PET-OMat-S (machine-learned potential) predicts that a tantalum atom occupying a hafnium lattice site (Ta_{Hf}) (site 1 of 2) in Hf3C2N in C2/m (substitution level 1/15) has a substitution energy of 1.02 eV.
In experiments on bulk PbO (tetragonal alpha-PbO (litharge), P4/nmm), the band gap is 1.8 eV (single crystal, reflectivity). PBE0@PBE gives a two-dimensional structure of α-PbO (5L) a calculated energy band gap of 2.95 eV.
AM05 predicts that the (0 1 0) face of HfTiN in Cmmm (14.9 Å thick) has a calculated energy band gap of 0.00 eV.
MACE-MPA-0 (machine-learned potential) gives InScO3 in C2/m a ΔHf of -2.65 eV/atom.